Au1 Ca1 Cu1 Sn2 (Cm) | SOGGA | DOS near E_F (about ±0.4 eV) 0.381 states/eV per atom
In4 S3 Si1 (Cmmm) | PET-OMAD-S (machine-learned potential) | cell volume per atom 21.4 Å³ per atom
Ag1 Al2 Cu2 Ir1 (Fmm2) | HSE06 hybrid DFT | DOS near E_F (about ±0.2 eV) 0.230 states/eV per atom
L10 FePt, [110]–[001] shear strain: +3% | revTPSS | total magnetic moment per atom 1.64 μB/atom [experiment: unstrained FePt (P4/mmm): net moment 1.7 μB/atom]
stillwellite-type CaBPO5 | LAK | hole effective mass m_h* harmonically averaged over directions 1.371 m_0
Mg1 Nb2 Pt9 (P4/mmm) | SevenNet-l3i5 (machine-learned potential) | lowest Γ-point phonon frequency excluding acoustic modes (imaginary reported as negative) 46.80 1/cm
Ag3 Ni5 Sn4 Zr4 (P-43m) | optB88-vdW (remark: doubtful: it includes the strain energy of another functional's geometry) | ΔH_f -0.31 eV per atom
Mn2Fe4SiGe (P4/mmm) | optB88-vdW | total magnetic moment per atom 0.75 μB/atom
FeCo2Al3 (I4/mmm) | EAM (force field) | second-order elastic constant C44 70.61 GPa | ν_VRH 0.368 | polycrystalline longitudinal elastic wave velocity v_l 5.750 km s⁻¹ | polycrystalline transverse sound velocity 2.625 km s⁻¹ | Debye temperature (elastic) 373.3 K
Ga5 Ir1 Nb1 (P4/mmm), keeping the ZrIrGa5 lattice | r2SCAN meta-GGA | calculated band gap 0.00 eV
Cd1 F6 Mo1 (R-3), +0.8% isotropic strain within the (0001) plane | DFT (PBEsol) | largest atomic spin magnetic moment 1.225 μ_B
O8 U3 (Cmmm), Cmmm starting structure | r2SCAN meta-GGA | cell volume per atom 15.3 Å³ per atom [experiment: O8 U3 (C222): volume 15.08 Å³/atom (diffraction)]